* Lu2Sr3O6 (I4/mmm): DFT-r2SCAN pressure derivative of the band gap 28.2 meV/GPa, theoretical band gap volume deformation potential -2.88 eV, theoretical volume deformation potential of the minimum direct band gap -2.90 eV, bulk modulus 102 GPa
* Sc3YO6 (Ia-3): DFT-r2SCAN pressure derivative of the band gap 9.5 meV/GPa, theoretical band gap volume deformation potential -1.67 eV, theoretical volume deformation potential of the minimum direct band gap -1.87 eV, bulk modulus 175 GPa
* ScLiS2 (R-3m): DFT-r2SCAN pressure derivative of the band gap -37.6 meV/GPa, theoretical band gap volume deformation potential 2.16 eV, theoretical volume deformation potential of the minimum direct band gap -0.11 eV, bulk modulus 57.5 GPa
* Bi2OS2 (Cmc21): DFT-r2SCAN pressure derivative of the band gap 5.0 meV/GPa, theoretical band gap volume deformation potential -0.23 eV, theoretical volume deformation potential of the minimum direct band gap 0.78 eV, bulk modulus 45.3 GPa
* Zn2Mg2CsP3 (Pmmm): DFT-r2SCAN pressure derivative of the band gap 3.6 meV/GPa, theoretical band gap volume deformation potential -0.13 eV, theoretical volume deformation potential of the minimum direct band gap -0.13 eV, bulk modulus 35.8 GPa
* AgTiWO6 (C2/c): DFT-r2SCAN pressure derivative of the band gap 6.7 meV/GPa, theoretical band gap volume deformation potential -0.58 eV, relative change in magnetic moment per unit volumetric strain, (dM/M)/(dV/V) 0.21, bulk modulus 86.7 GPa
* MgCuO2 (P21/m): DFT-r2SCAN pressure derivative of the band gap -10.2 meV/GPa, theoretical band gap volume deformation potential 0.89 eV, theoretical volume deformation potential of the minimum direct band gap 0.93 eV, relative change in magnetic moment per unit volumetric strain, (dM/M)/(dV/V) 0.20, bulk modulus 86.7 GPa
* Cs6OCl4 (R-3c): r2SCAN+rVV10 pressure derivative of the band gap 152 meV/GPa, theoretical band gap volume deformation potential -2.37 eV, theoretical volume deformation potential of the minimum direct band gap -2.37 eV, bulk modulus 15.6 GPa
* AuSb2H4F16 (P-1): r2SCAN+rVV10 pressure derivative of the band gap -24.5 meV/GPa, theoretical band gap volume deformation potential 0.49 eV, theoretical volume deformation potential of the minimum direct band gap 0.55 eV, bulk modulus 20.0 GPa
* FeMg2SbO6 (P21/m): r2SCAN+U pressure derivative of the band gap 4.0 meV/GPa, theoretical band gap volume deformation potential -0.70 eV, theoretical volume deformation potential of the minimum direct band gap -0.82 eV, relative change in magnetic moment per unit volumetric strain, (dM/M)/(dV/V) 0.04, bulk modulus 178 GPa
* BaSeS3 (P21/m): r2SCAN+rVV10 pressure derivative of the band gap -45.5 meV/GPa, theoretical band gap volume deformation potential 1.15 eV, theoretical volume deformation potential of the minimum direct band gap 1.15 eV, bulk modulus 25.3 GPa
* O1-NiO2 (P-3m1): r2SCAN+U+rVV10 pressure derivative of the band gap -75.4 meV/GPa, theoretical band gap volume deformation potential 3.27 eV, theoretical volume deformation potential of the minimum direct band gap 2.53 eV, bulk modulus 43.4 GPa
* C22H42Si2 (P-1): r2SCAN+rVV10 pressure derivative of the band gap -159 meV/GPa, theoretical band gap volume deformation potential 1.51 eV, theoretical volume deformation potential of the minimum direct band gap 1.51 eV, bulk modulus 9.5 GPa
* Sr(NO2)2·H2O (P21): DFT-r2SCAN pressure derivative of the band gap 18.5 meV/GPa, theoretical band gap volume deformation potential -0.66 eV, theoretical volume deformation potential of the minimum direct band gap -0.66 eV, bulk modulus 35.8 GPa
* Co2TiO4 (Imma): r2SCAN+U pressure derivative of the band gap -18.3 meV/GPa, theoretical band gap volume deformation potential 3.20 eV, theoretical volume deformation potential of the minimum direct band gap 2.86 eV, relative change in magnetic moment per unit volumetric strain, (dM/M)/(dV/V) 0.11, bulk modulus 174 GPa [observed: Co2TiO4 (alloy, Fd-3m): bulk modulus 175.5 GPa (295 K, synchrotron X-ray diffraction in a diamond cell with neon)]
* 4H-ZnSe: DFT-r2SCAN pressure derivative of the band gap 66.2 meV/GPa, theoretical band gap volume deformation potential -4.30 eV, theoretical volume deformation potential of the minimum direct band gap -4.30 eV, bulk modulus 65.0 GPa [observed: ZnSe (zincblende, F-43m): pressure slope of the gap 70 meV/GPa, bulk modulus 62 GPa (ultrasonic)]
* ScAuSrSe3 (P21/m): DFT-r2SCAN pressure derivative of the band gap -20.7 meV/GPa, theoretical band gap volume deformation potential 1.06 eV, theoretical volume deformation potential of the minimum direct band gap 1.06 eV, bulk modulus 51.4 GPa
* C4H8Br4O2Sn (Pbcn): r2SCAN+rVV10 pressure derivative of the band gap 6.6 meV/GPa, theoretical band gap volume deformation potential -0.10 eV, theoretical volume deformation potential of the minimum direct band gap -0.12 eV, bulk modulus 15.3 GPa
* Bi2LaRb3S6 (C2/m): r2SCAN+rVV10 pressure derivative of the band gap 41.9 meV/GPa, theoretical band gap volume deformation potential -1.83 eV, theoretical volume deformation potential of the minimum direct band gap -1.86 eV, bulk modulus 43.6 GPa
* ScGeSbO6 (P42nm): DFT-r2SCAN pressure derivative of the band gap 48.3 meV/GPa, theoretical band gap volume deformation potential -10.3 eV, theoretical volume deformation potential of the minimum direct band gap -10.3 eV, bulk modulus 212 GPa
* TeO2 (C2/c): r2SCAN+rVV10 pressure derivative of the band gap 20.2 meV/GPa, theoretical band gap volume deformation potential -0.59 eV, bulk modulus 29.2 GPa [observed: TeO2 (paratellurite, P41212): bulk modulus 45 GPa (298 K, adiabatic)]
* Rb2CeP2S7 (C2): r2SCAN+rVV10 pressure derivative of the band gap -45.5 meV/GPa, theoretical band gap volume deformation potential 0.58 eV, theoretical volume deformation potential of the minimum direct band gap 0.57 eV, relative change in magnetic moment per unit volumetric strain, (dM/M)/(dV/V) 0.01, bulk modulus 12.7 GPa
* Y3AsO6 (Cmc21): DFT-r2SCAN pressure derivative of the band gap -31.0 meV/GPa, theoretical band gap volume deformation potential 3.72 eV, bulk modulus 120 GPa
* pyrochlore V2Y2O7: r2SCAN+U pressure derivative of the band gap -1.3 meV/GPa, theoretical band gap volume deformation potential 0.27 eV, theoretical volume deformation potential of the minimum direct band gap -0.20 eV, relative change in magnetic moment per unit volumetric strain, (dM/M)/(dV/V) 0.49, bulk modulus 211 GPa
* BeSr2Si2O7 (P-421m): DFT-r2SCAN pressure derivative of the band gap 52.0 meV/GPa, theoretical band gap volume deformation potential -5.86 eV, theoretical volume deformation potential of the minimum direct band gap -6.07 eV, bulk modulus 113 GPa
* C20H22N4O6S2 (P-1): r2SCAN+rVV10 pressure derivative of the band gap -33.0 meV/GPa, theoretical band gap volume deformation potential 0.42 eV, theoretical volume deformation potential of the minimum direct band gap 0.38 eV, bulk modulus 12.6 GPa
* MoNa3O4Cl (P4/nmm): DFT-r2SCAN pressure derivative of the band gap -2.5 meV/GPa, theoretical band gap volume deformation potential 0.10 eV, theoretical volume deformation potential of the minimum direct band gap -0.22 eV, bulk modulus 39.6 GPa
* Mg5MnO6 (C2/m): r2SCAN+U pressure derivative of the band gap 29.7 meV/GPa, theoretical band gap volume deformation potential -4.90 eV, theoretical volume deformation potential of the minimum direct band gap -4.90 eV, relative change in magnetic moment per unit volumetric strain, (dM/M)/(dV/V) 0.01, bulk modulus 165 GPa
* Rb2Mo3O10 (C2/c): DFT-r2SCAN pressure derivative of the band gap -16.5 meV/GPa, theoretical band gap volume deformation potential 0.37 eV, theoretical volume deformation potential of the minimum direct band gap 0.44 eV, bulk modulus 22.2 GPa
* CdP4O11 (P-1): DFT-r2SCAN pressure derivative of the band gap 27.9 meV/GPa, theoretical band gap volume deformation potential -0.79 eV, theoretical volume deformation potential of the minimum direct band gap -0.77 eV, bulk modulus 28.2 GPa
* CoSr2N2 (C2/m): DFT-r2SCAN pressure derivative of the band gap -19.5 meV/GPa, theoretical band gap volume deformation potential 1.14 eV, theoretical volume deformation potential of the minimum direct band gap 0.65 eV, relative change in magnetic moment per unit volumetric strain, (dM/M)/(dV/V) 0.52, bulk modulus 58.6 GPa
* AgCsBr2 (P4/nmm): r2SCAN+rVV10 pressure derivative of the band gap 110 meV/GPa, theoretical band gap volume deformation potential -2.16 eV, theoretical volume deformation potential of the minimum direct band gap -2.12 eV, bulk modulus 19.7 GPa